DFT results

Task: estimate the GGA-PBE result for Cs2Se (space group P63/mmc) (at 1 GPa).
Answer: computed min. direct gap 2.066 eV

Q: What does GGA-PBEsol give for Ga2AlNP2 (space group Imm2, #44)?
A: The computed min. direct gap is 0.356 eV.

Task: estimate the HSE06 hybrid DFT result for LaScO3 (space group P-3m1, #164) (with the lattice vectors of LaYO3).
Answer: computed min. direct gap 4.633 eV
Measurements on unstrained LaScO3 (Pnma) find a band gap of 6.0 eV (onset of optical conductivity).

Q: What does LAK give for InAl2P3 (space group P3m1) (-1% uniaxial strain along [1-100])?
A: The computed min. direct gap is 2.743 eV.

Q: What does HSE06 hybrid DFT give for MgScLuO4 (space group I4mm, #107)?
A: The computed min. direct gap is 4.796 eV.

Task: estimate the WC result for AgLaNCl (space group R3m, #160).
Answer: computed min. direct gap 2.251 eV

Q: What does TPSS give for LaAgZnAs2 (space group P3m1, #156) ([1-100], [0001] shear strain component = +1.8%)?
A: The computed min. direct gap is 0.360 eV.

Q: What does WC give for ordered Ga0.75Al0.25P (space group Amm2, #38) (biaxial ε_∥ = +0.75%, (001) plane)?
A: The computed min. direct gap is 1.415 eV.

Q: What does HSE06@PBE give for Al2BN3 (space group P3m1, #156) (at p = 8 GPa)?
A: The computed min. direct gap is 6.267 eV.

Task: estimate the GW (G₀W₀@LDA) result for TaMnRhAl (space group F-43m, #216).
Answer: computed min. direct gap 0.363 eV

Q: What does HSE06@PBE give for ordered Ge0.5Si2.5N4 (space group Pm, #6) (biaxial ε_∥ = +0.75%, (001) plane)?
A: The computed min. direct gap is 5.703 eV.

Q: What does HSEsol give for InAlGa2N3P (space group Pm, #6)?
A: The computed min. direct gap is 0.573 eV.